Simulation summary

Task: estimate the DFT (PBEsol) result for IrPtNiAl$_3$ (space group P4mm).
Answer: C$_{33}$ 230.6 GPa, C$_{44}$ 116.1 GPa, ħω_p (directional average) 5.278 eV, bare in-plane plasma frequency ω$_p$,ab 5.361 eV, c-axis unscreened plasma energy 5.107 eV and ρ$_{0λ}$ averaged over transport directions 12.77 10⁻¹⁶ Ω m²

Task: estimate the DFT (PBEsol) result for BaHgO$_2$ (space group R-3m).
Answer: C$_{33}$ 140.8 GPa, C$_{44}$ 5.36 GPa, Hill-averaged Poisson ratio 0.393, aggregate compressional wave velocity V$_P$ 3.228 km/s, aggregate shear-wave velocity V$_S$ 1.355 km/s and θ$_D$ from the mean sound velocity 159.5 K

Task: estimate the DFT (PBEsol) result for AlB$_2$N$_3$ (space group I-4m2) (+0.8% equibiaxial strain in (001)).
Answer: C$_{33}$ 579.6 GPa, C$_{44}$ 240.9 GPa, E(ε) − E(0) 1.696 meV per atom, direction-averaged in-plane stress σ$_{ip}$ (positive for tension) 4.748 GPa, Hill-averaged Poisson ratio 0.197 and aggregate compressional wave velocity V$_P$ 13.08 km/s

Q: What does DFT (PBEsol) give for cristobalite-type BPO4 (space group I-4) (+1% biaxial strain in the (001) plane)?
A: The C$_{33}$ is 152.0 GPa, the C$_{44}$ is 59.51 GPa, the E(ε) − E(0) is 0.435 meV per atom, the direction-averaged in-plane stress σ$_{ip}$ (positive for tension) is 0.822 GPa, the Hill-averaged Poisson ratio is 0.104 and the aggregate compressional wave velocity V$_P$ is 7.012 km/s.

Q: What does DFT (PBEsol) give for B4 ZnO (-0.5% equibiaxial strain in (0001))?
A: The C$_{33}$ is 225.8 GPa, the C$_{44}$ is 34.31 GPa, the E(ε) − E(0) is 0.619 meV per atom, the direction-averaged in-plane stress σ$_{ip}$ (positive for tension) is -1.024 GPa, the Hill-averaged Poisson ratio is 0.380 and the aggregate compressional wave velocity V$_P$ is 5.925 km/s.
As measured, ZnO (P63mc) has a C44 of 42.5 GPa (at room temperature, on a single crystal). As measured, unstrained ZnO (hexagonal, P63mc) has a Poisson's ratio of 0.358 (polycrystal, 293 K). As measured, unstrained ZnO (hexagonal, point group 6mm, P63mc) has a longitudinal speed of sound of 6400 m/s (single crystal, extensional mode). As measured, unstrained ZnO (wurtzite, P63mc) has a C33 of 209.5 GPa (298 K).

Task: estimate the DFT (PBEsol) result for BaAlSiH (space group P3m1) (-0.8% uniaxial deformation along [0001]).
Answer: C$_{33}$ 64.64 GPa, C$_{44}$ 45.90 GPa, E(ε) − E(0) 0.252 meV per atom, axial stress under uniaxial loading (tensile positive) -0.444 GPa, Hill-averaged Poisson ratio 0.193 and aggregate compressional wave velocity V$_P$ 5.271 km/s

Q: What does DFT (PBEsol) give for hcp Zn (space group P6$_3$/mmc) (12 GPa)?
A: The C$_{33}$ is 133.3 GPa, the C$_{44}$ is 51.01 GPa, the Hill-averaged Poisson ratio is 0.303, the aggregate compressional wave velocity V$_P$ is 5.127 km/s, the aggregate shear-wave velocity V$_S$ is 2.727 km/s and the θ$_D$ from the mean sound velocity is 387.3 K.
When Zn (A3, P63/mmc) at ambient pressure is measured, the Poisson's ratio is 0.249. When Zn (P63/mmc) at ambient pressure is measured, the longitudinal speed of sound is 4.21 km/s (298 K), the transverse speed of sound is 2.41 km/s (from measured elastic properties) and the Debye temperature is 327 K (low-temperature value). When Zn (hcp, P63/mmc) at ambient pressure is measured, the C44 is 37.9 GPa (single crystal, 298 K). When Zn (hexagonal, P63/mmc) at ambient pressure is measured, the C33 is 62.1 GPa (single crystal, 298 K).

Task: estimate the DFT (PBEsol) result for wurtzite BeO (space group P6$_3$mc).
Answer: C$_{33}$ 474.2 GPa, C$_{44}$ 136.9 GPa, Hill-averaged Poisson ratio 0.213, aggregate compressional wave velocity V$_P$ 11.84 km/s, aggregate shear-wave velocity V$_S$ 7.149 km/s and θ$_D$ from the mean sound velocity 1237 K
In the lab, it shows a C33 of 491.6 GPa (wurtzite, single crystal, 298 K, adiabatic), a C44 of 147.7 GPa (bromellite, single crystal), a Poisson's ratio of 0.25 (ceramic, rough typical value), a longitudinal speed of sound of 12.15 km/s (298 K), a transverse speed of sound of 7059 m/s (ceramic, 99.5% pure, density 2.86 g/cm3, goniometric acoustic velocity) and a Debye temperature of 1173 K (approximate).

Task: estimate the r2SCAN meta-GGA result for Hf$_2$NbCN$_2$ (space group P-3m1).
Answer: C$_{33}$ 481.8 GPa, C$_{44}$ 211.5 GPa, ħω_p (directional average) 6.476 eV, bare in-plane plasma frequency ω$_p$,ab 6.926 eV, c-axis unscreened plasma energy 5.464 eV and ρ$_{0λ}$ averaged over transport directions 9.561 10⁻¹⁶ Ω m²

Task: estimate the DFT (PBEsol) result for BAl$_3$As$_4$ (space group R3m).
Answer: C$_{33}$ 177.4 GPa, C$_{44}$ 38.30 GPa, Hill-averaged Poisson ratio 0.267, Vickers hardness H$_V$ from an empirical formula 6.592 GPa, aggregate compressional wave velocity V$_P$ 5.907 km/s and aggregate shear-wave velocity V$_S$ 3.330 km/s

Task: estimate the r2SCAN meta-GGA result for Nb$_4$Al$_2$CN (space group P-3m1).
Answer: C$_{33}$ 336.4 GPa, C$_{44}$ 148.8 GPa, Hill-averaged Poisson ratio 0.250, aggregate compressional wave velocity V$_P$ 7.340 km/s, aggregate shear-wave velocity V$_S$ 4.238 km/s and θ$_D$ from the mean sound velocity 578.0 K

Q: What does DFT (PBEsol) give for Ni$_3$Sc$_2$S$_2$ (space group R-3m)?
A: The C$_{33}$ is 170.4 GPa, the C$_{44}$ is 66.67 GPa, the Hill-averaged Poisson ratio is 0.298, the aggregate compressional wave velocity V$_P$ is 5.709 km/s, the aggregate shear-wave velocity V$_S$ is 3.062 km/s and the θ$_D$ from the mean sound velocity is 417.3 K.

Task: estimate the DFT (PBEsol) result for Pb$_2$ZnSe$_2$Te (space group I4/mmm).
Answer: C$_{33}$ 115.5 GPa, C$_{44}$ 7.27 GPa and Hill-averaged Poisson ratio 0.327

Task: estimate the DFT (PBEsol) result for AlBP$_2$ (space group R3m) (+0.8% uniaxial deformation along [0001]).
Answer: C$_{33}$ 276.0 GPa, C$_{44}$ 60.74 GPa, E(ε) − E(0) 0.805 meV per atom, axial stress under uniaxial loading (tensile positive) 2.060 GPa, Hill-averaged Poisson ratio 0.221 and aggregate compressional wave velocity V$_P$ 8.808 km/s

Task: estimate the DFT (PBEsol) result for Sn (space group P6$_3$/mmc).
Answer: C$_{33}$ 82.78 GPa, C$_{44}$ 19.12 GPa, Hill-averaged Poisson ratio 0.276, Vickers hardness H$_V$ from an empirical formula 3.359 GPa, aggregate compressional wave velocity V$_P$ 3.567 km/s and aggregate shear-wave velocity V$_S$ 1.983 km/s
Experimentally, Sn (I41/amd) has a Poisson's ratio of 0.34 (298 K) and a transverse speed of sound of 1.67 km/s (polycrystal, 295 K). Experimentally, Sn (body-centred tetragonal, I41/amd) has a Knoop hardness of 7 kgf/mm². Experimentally, Sn (phase not stated) has a longitudinal speed of sound of 3.32 km/s (bulk (plate) velocity).

Task: estimate the DFT (PBEsol) result for hcp Mg (space group P63/mmc).
Answer: C$_{33}$ 71.04 GPa, C$_{44}$ 19.35 GPa, Hill-averaged Poisson ratio 0.273, aggregate compressional wave velocity V$_P$ 6.021 km/s, aggregate shear-wave velocity V$_S$ 3.365 km/s and θ$_D$ from the mean sound velocity 395.6 K
In the lab, it shows a C33 of 61.7 GPa (single crystal, 298 K, adiabatic, ultrasonic pulse), a C44 of 16.32 GPa (hcp, single crystal, 298 K, adiabatic), a Poisson's ratio of 0.28 (hcp), a longitudinal speed of sound of 5.77 km/s (drawn, annealed), a transverse speed of sound of 3050 m/s (mean value) and a Debye temperature of 318 K (moderate-temperature value).